Simulation summary

According to DFT-PBEsol, hexagonal La2Pt8NiPd (P6/mmm) ((10-10)-plane biaxial strain: +2%, cell clamped out of plane) has an average DOS within approximately ±0.4 eV of the Fermi level of 0.762 states/eV per atom, a strain energy Es of 18.83 meV per atom and an average in-plane normal stress (+ tensile, − compressive) of 7.949 GPa. At the DFT-PBEsol level, HfZr5C6 (C2/m) shows an average DOS within approximately ±0.4 eV of the Fermi level of 0.161 states/eV per atom. According to DFT-PBEsol, FeCo3 (Pmmn) (at 5 GPa) has an average DOS within approximately ±0.4 eV of the Fermi level of 1.598 states/eV per atom, a spin polarisation near the Fermi level of 5.97 % and a maximum local spin moment of 2.223 μB. At the DFT (LDA) level, tetragonal Sn4Ta4TeSe3 (I4mm) shows an average DOS within approximately ±0.4 eV of the Fermi level of 0.472 states/eV per atom. At the DFT-r2SCAN level, cubic MnAl12 (Im-3) (-0.75% axial strain in the [111] direction) shows an average DOS within approximately ±0.4 eV of the Fermi level of 0.265 states/eV per atom, a strain energy Es of 0.503 meV per atom and a uniaxial stress σ (positive in tension) of -1.423 GPa. According to vdW-DF-cx, cubic Hf4Ir3RhPt4Zn4 (P-43m) has an average DOS within approximately ±0.4 eV of the Fermi level of 0.528 states/eV per atom. According to MS0, monoclinic Sn3Te4 (P2_1/c) has an average DOS within approximately ±0.4 eV of the Fermi level of 0.461 states/eV per atom. According to DFT-PBEsol, monoclinic LaY5Bi6 (C2/m) (-2.4% axial strain in the [100] direction) has an average DOS within approximately ±0.4 eV of the Fermi level of 0.182 states/eV per atom, a strain energy Es of 3.296 meV per atom and a uniaxial stress σ (positive in tension) of -1.404 GPa. At the HISS level, triclinic Ta6S (P-1) shows an average DOS within approximately ±0.4 eV of the Fermi level of 0.373 states/eV per atom. According to vdW-DF2, tetragonal Ru2CoNiAl4 (P4/mmm) (P4/mmm site ordering, fraction of unlike pairs = 33%) has an average DOS within approximately ±0.4 eV of the Fermi level of 0.586 states/eV per atom and an E_rel (reference: P4/mmm ordering, 100% unlike pairs) of 29.79 meV per atom. According to DFT-r2SCAN, Ti9O17 (P-1) has an average DOS within approximately ±0.4 eV of the Fermi level of 0.512 states/eV per atom. At the TASK level, trigonal PdNi6Au2In3 (P3m1) shows an average DOS within approximately ±0.4 eV of the Fermi level of 0.741 states/eV per atom. At the DFT-PBEsol level, monoclinic Co6InGa3Al2 (Cm) shows an average DOS within approximately ±0.4 eV of the Fermi level of 0.619 states/eV per atom. At the rev-vdW-DF2 level, rhombohedral Sn4Si3 (R3m) shows an average DOS within approximately ±0.4 eV of the Fermi level of 0.122 states/eV per atom. At the DFT-PBEsol level, orthorhombic Ti4Ru3Cu (Fmmm) shows an average DOS within approximately ±0.4 eV of the Fermi level of 0.613 states/eV per atom and an energy relative to the ordered Pmmm structure of 6.370 meV per atom. According to DFT-r2SCAN, trigonal Sr2LaFe3O9 (P-3m1) ((0001)-plane biaxial strain: +1%, cell clamped out of plane) has an average DOS within approximately ±0.4 eV of the Fermi level of 0.210 states/eV per atom, a spin polarisation near the Fermi level of -3.46 %, a maximum local spin moment of 3.561 μB, a strain energy Es of 2.317 meV per atom and an average in-plane normal stress (+ tensile, − compressive) of 3.658 GPa. When unstrained Sr2LaFe3O9 (P-3c1) is measured, the ordered moment is 3.28 μB (for Fe, 5 K, neutron powder diffraction). According to DFT-PBEsol, monoclinic ScMnH5 (C2/c) has an average DOS within approximately ±0.4 eV of the Fermi level of 0.374 states/eV per atom. At the DFT-HSE06 level, monoclinic YCoNi3Sn6 (Cm) (biaxially strained by -3% in the (001) plane) shows an average DOS within approximately ±0.4 eV of the Fermi level of 0.365 states/eV per atom. According to DFT-HSE06, tetragonal TiMnIrRu (P4/nmm) has an average DOS within approximately ±0.4 eV of the Fermi level of 0.389 states/eV per atom, a spin polarisation near the Fermi level of 52.22 % and a maximum local spin moment of 4.181 μB. At the DFT (LDA) level, alpha-ThSi2-type LaSi2 (I4_1/amd) shows an average DOS within approximately ±0.4 eV of the Fermi level of 0.535 states/eV per atom. According to DFT-PBEsol, monoclinic TaNbPd6 (P2_1/m) has an average DOS within approximately ±0.4 eV of the Fermi level of 0.554 states/eV per atom. At the HSEsol level, ZrAuGa (P-6m2) shows an average DOS within approximately ±0.4 eV of the Fermi level of 0.226 states/eV per atom. According to DFT (LDA), tetragonal PtNi3 (I4/mmm) (ferromagnetic) has an average DOS within approximately ±0.4 eV of the Fermi level of 1.582 states/eV per atom, a spin polarisation near the Fermi level of -47.42 % and a maximum local spin moment of 0.638 μB. At the DFT-r2SCAN level, trigonal ZrW4Se10 (P-3m1) shows an average DOS within approximately ±0.4 eV of the Fermi level of 0.419 states/eV per atom.